Calculated properties

[r²SCAN+rVV10] CoNiAgAl (space group Pmm2, no. 25): ΔEf = 0.1 eV atom⁻¹
[mBEEF] LiYSe2 (space group I41/amd, no. 141): ΔEf = -1.9 eV atom⁻¹
[LDA] K2H2S (space group C2/c, no. 15): ΔEf = -0.8 eV atom⁻¹
[r²SCAN+SOC] W4Ru (space group I4/mmm, no. 139): ΔEf = 0.2 eV atom⁻¹
[LDA] Sc4Ti4Si3Ge (space group I4mm, no. 107) (remark: doubtful: it includes the strain energy of another functional's geometry): ΔEf = -0.7 eV atom⁻¹
[r2SCAN] Co2PtNi (space group I4/mmm): ΔEf = -0.1 eV atom⁻¹
[HSE06] In7P5Sb2 (space group R3m, no. 160): ΔEf = -0.3 eV atom⁻¹
[SevenNet-l3i5 (machine-learned potential)] Ga2AlPAs2 (space group P3m1): ΔEf = -0.4 eV atom⁻¹
[r²SCAN+D3(BJ)-ATM] CaNb2O6 (space group C2/m) (remark: doubtful: it includes the strain energy of another functional's geometry): ΔEf = -3.1 eV atom⁻¹ [measured: CaNb2O6 (Pbcn): formation enthalpy = -2664 kJ/mol (powder, 298.15 K)]
[PET-OMat-S (machine-learned potential)] Al3Ni2 (space group Immm, no. 71): ΔEf = -0.4 eV atom⁻¹ [measured: Al3Ni2 (hexagonal, P-3m1): formation enthalpy = -282.4 kJ/mol (298 K)]
[PBEsol] V2Ni5Pd (space group I4/mmm, no. 139): ΔEf = -0.2 eV atom⁻¹
[LAK] MoVSe2Te2 (space group P3m1, no. 156) (remark: doubtful: it includes the strain energy of another functional's geometry): ΔEf = -0.5 eV atom⁻¹
[r²SCAN+D3(BJ)] K2SrSnS4 (space group I-42m, no. 121): ΔEf = -1.5 eV atom⁻¹
[LDA] In3BP3Sb (space group P3m1, no. 156) (remark: doubtful: it includes the strain energy of another functional's geometry): ΔEf = 0.2 eV atom⁻¹
[LDA] In2Ga2AlP5 (space group Imm2): ΔEf = -0.4 eV atom⁻¹
[BLYP] Rb2TeBr3Cl3 (space group Cm, no. 8): ΔEf = -1.2 eV atom⁻¹